At the DFT-r2SCAN level, Li2Ge4Sb5As (Cm) shows a ΔEf of -0.07 eV per atom. At the DFT-PBEsol level, B3 MgSe ((001) in-plane biaxial strain of -1.2%) shows a computed VBM–CBM gap of 2.53 eV. Experimentally, unstrained MgSe (zinc blende, F-43m) has a band gap of 4.05 eV (300 K). According to DFT-PBEsol, SrPtO3 (Imma) (+2% biaxial strain in the (100) plane) has a lowest zone-center optical phonon frequency (negative if imaginary) of 87.62 cm^-1. According to PET-MAD-S 1.6 (machine-learned potential), CdMgSSe (P-4m2) has a bulk modulus B of 54 GPa. According to DFT (LDA), half-Heusler TaPtGa has a volume of 17.5 Å3/atom. According to SevenNet-0 (machine-learned potential), calcium zirconium nitride (CaZrN2) (R-3m) (at 12 gigapascals) (remark: without LO-TO splitting) has a highest phonon wavenumber at q = 0 (without LO–TO splitting) of 601 cm^-1. According to DFT-PBEsol, In4AsPSb2 (I-4) (+1% uniaxial strain along [001]) has a strain energy Es of 0.406 meV atom⁻¹ and an axial stress under uniaxial loading (tensile positive) of 0.416 GPa. At the HISS level, titanium osmium silicide (TiOs2Si) (Fm-3m) shows a volume of 13.2 Å3/atom. At the DFT-HSE06 level, AlN (F-43m) (+4.5% uniaxial strain along [001]) shows a computed direct band gap of 5.313 eV. Experimentally, AlN (F-43m) has a smallest direct gap of 5.93 eV (film, spectroscopic ellipsometry). At the DFT-PBEsol level, AgCu2AsSe4 (I-42m) shows a lowest zone-center optical phonon frequency (negative if imaginary) of 27.05 cm^-1, a direction-averaged lattice contribution to the thermal conductivity at 300 K of 1.426 W/(m K), an in-plane (⊥ c) lattice thermal conductivity at 300 K of 1.555 W/(m K) and an isotopically pure lattice thermal conductivity κ_pure at 300 K, averaged over x, y and z of 1.430 W/(m K). At the DFT-PBEsol level, In3AsO4 (P63) shows an elastic stiffness coefficient c13 of 11.22 GPa, an elastic stiffness coefficient c33 of 43.97 GPa, an elastic stiffness coefficient c44 of 17.02 GPa, a Poisson's ratio (Voigt–Reuss–Hill average) of 0.178, a speed of sound (longitudinal, polycrystalline) of 2.419 km s⁻¹ and a vt (polycrystal) of 1.514 km s⁻¹. According to AM05, BaSrZr2O6 (I-42m) has a volume of 14.2 Å3/atom. According to DFT-PBEsol, potassium sodium tin chloride (KNaSn2Cl6) (R3) has a volume of 30.1 Å3/atom. According to vdW-DF3-opt1, CuIn2PSe2 (I-4m2) has a ΔEf of -0.33 eV per atom. At the MACE-MPA-0 (machine-learned potential) level, magnesium mercury zinc sulfide (Mg2Hg2ZnS5) (R3m) ((11-20) in-plane biaxial strain of -0.75%) shows a strain energy Es of 0.748 meV atom⁻¹ and an average of the two in-plane principal stresses (tension taken as positive) of -0.661 GPa. At the SevenNet-l3i5 (machine-learned potential) level, Pb2Cd2SSe3 (R3m) shows a volume of 26.0 Å3/atom.